Benchmark for C4H11ClSi (Pna21)

Volume. Calculations give 10.13 Å³/atom with r²SCAN+rVV10. Experiment gives 10.95 Å³/atom (160 K, diffraction).